Simulation summary

Compound, Space group, System, Method, Remark, Result, measured
α-silicon nitride, -, -1.2% uniaxial strain along [0001], DFT-PBE, -, lattice constant a 7.830 Å; lattice constant c 5.592 Å; density 3.138 g/cm³; mean distance to the nearest neighbour 1.735 Å; shortest distance from Si to its first shell of neighbours 1.727 Å; longest distance from Si to its first shell of neighbours 1.755 Å, "unstrained Si3N4 (α hexagonal, P31c): density 3.18 g/cm³ (theoretical density); unstrained Si3N4 (α, P31c): a = 7.748 Å (X-ray diffraction)"
Pd2Ni2GeSi3, Pm, -, DFT-PBEsol, -, formation energy -0.5 eV per atom, -
magnesium germanium nitride, "R3̄m, #166", -, AM05, doubtful: the gap is so narrow that the bands may be inverted, electron effective mass 0.17 electron masses, -
Co₂BaSbAsO₈, "R3, #146", -, DFT-PBE, -, formation energy -1.4 eV per atom, -
LiNa₅Te₆, "P6̄2m, #189", -, DFT-PBEsol, -, density of states within about 0.4 eV of the Fermi level 0.362 states/eV per atom, -
Zr₃Si, "P4₂/n, #86", -, MACE-MPA-0 (machine-learned potential), -, formation energy -0.6 eV per atom, "formation enthalpy -52 kcal/mol (single crystal, 298.15 K)"
Ag₂SrSi₂, "I4/mmm, #139", "+3% biaxial strain in the (001) plane, other dimensions held", DFT-PBEsol, -, lowest optical phonon at the zone centre (negative if imaginary) 74.01 cm⁻¹, -
ordered Si₀.₅Ge₀.₅, "P3m1, #156", +0.75% biaxial strain in the (0001) plane, GFN1-xTB (tight binding), -, "energy relative to the unstrained cell 1.216 meV/atom; mean in-plane stress, positive in tension 1.128 GPa", -
Ti3MoSi8, C222, +0.5% biaxial strain in the (001) plane, DFT-PBE, -, density of states within about 0.4 eV of the Fermi level 0.317 states/eV per atom, -
ordered CdI₁.₅Cl₀.₅, "R3̄m, #166", +0.8% biaxial strain in the (0001) plane, PBE+D3(BJ), -, lattice constant a 8.357 Å; lattice constant c 20.16 Å; density 5.238 g/cm³; mean distance to the nearest neighbour 2.885 Å; shortest distance from I to its first shell of neighbours 2.974 Å; longest distance from I to its first shell of neighbours 2.981 Å, -
L10 NiFe, -, at 10 GPa, AM05, -, theoretical band gap 0.0 eV, -
ordered Mg₀.₅Zn₀.₅O, "R3m, #160", -, MACE-MPA-0+D3(BJ) (machine-learned potential), -, formation energy -2.2 eV per atom, -
Ga₂Y, "P6/mmm, #191", -, DFT-PBEsol, doubtful, density of states at the Fermi level 0.433 states/eV per atom; mean Fermi velocity 6.196 10⁵ m/s, -
Sn₅SiGe₆, "P3m1, #156", -3% biaxial strain in the (11-20) plane, DFT (LDA), -, "mean in-plane stress, positive in tension -3.994 GPa", -
TiTaRu2, P4/mmm, on the lattice of TiWRu2, DFT-PBE, -, density of states within about 0.2 eV of the Fermi level 0.769 states/eV per atom; mean Fermi velocity 4.181 10⁵ m/s, -
PbCsICl₂, "P4/mmm, #123", -, DFT-PBE, -, theoretical smallest direct gap 1.658 eV, -
ordered TiSe₁.₅S₀.₅, -, "two-dimensional structure, +1.5% biaxial strain in its plane", hybrid DFT (HSE06), -, theoretical band gap 1.5 eV, -
GeSiO4, F-43m, -, DFT (LDA), -, theoretical band gap 3.9 eV, -
ordered In₀.₅Ga₀.₅AlO₃, "Cm, #8", "+1.5% uniaxial strain along [001], other dimensions held", HSE06@PBE, -, theoretical band gap 4.4 eV, -
Sn₂Cu₃Co₃, "Pmm2, #25", "+2.4% uniaxial strain along [100], other dimensions held", DFT-PBEsol, -, mean distance to the nearest neighbour 2.534 Å; shortest distance from Cu to its first shell of neighbours 2.479 Å; longest distance from Cu to its first shell of neighbours 2.858 Å, -
BiBaHg, "P6̄m2, #187", -, DFT-PBEsol, -, lowest optical phonon at the zone centre (negative if imaginary) -44.28 cm⁻¹, -
Ge₂Y₂Te₅, "P3̄m1, #164", -0.75% biaxial strain in the (0001) plane, DFT (LDA), -, volume 29 Å³ per atom, -
ordered Mg₀.₂₅Cd₀.₅Zn₀.₂₅S, "P3m1, #156", +1% uniaxial strain along [1-100], DFT (r2SCAN), -, electron effective mass 0.20 electron masses, -
TaPbSe2, P-6m2, at 1 GPa, DFT-PBEsol, -, lattice constant a 3.406 Å; lattice constant c 9.322 Å; density 9.685 g/cm³; mean distance to the nearest neighbour 2.681 Å; shortest distance from Pb to its first shell of neighbours 2.999 Å; longest distance from Pb to its first shell of neighbours 2.999 Å, "TaPbSe2 (alpha phase, hexagonal, P-6m2) at ambient pressure: a = 3.45, c = 9.35 Å (X-ray diffraction)"
ordered AlTe₀.₅Se₀.₅, "R3m, #160", -, optB88-vdW, -, volume 29 Å³ per atom, -
ZrSi₄C₅, "R3m, #160", -, DFT-PBEsol, -, volume 11 Å³ per atom, -
paraelectric lithium tantalate, -, -, hybrid DFT (HSE06), -, theoretical smallest direct gap 4.874 eV, LiTaO3 (R3c): smallest direct gap 4.9 eV (298 K)
In₂NP, "P4̄m2, #115", -, PBE+D3(BJ), without LO-TO splitting, highest zone-center phonon 431 cm⁻¹, -
lautite (CuAsS), -, +2% biaxial strain in the (001) plane, DFT (r2SCAN), -, volume 20 Å³ per atom, "unstrained CuAsS (Pnma): volume 19.35 Å³/atom (298 K, diffraction)"
CdPbSeTe, "R3m, #160", -, DFT (r2SCAN), -, volume 29 Å³ per atom, -
CsCl-type RhY, -, -, DFT (r2SCAN), doubtful, density of states within about 0.2 eV of the Fermi level 0.533 states/eV per atom; mean Fermi velocity 5.193 10⁵ m/s, -
GdLiOS, "P4/nmm, #129", -, MACE-MPA-0 (machine-learned potential), -, elastic constant C44 12.49 GPa, -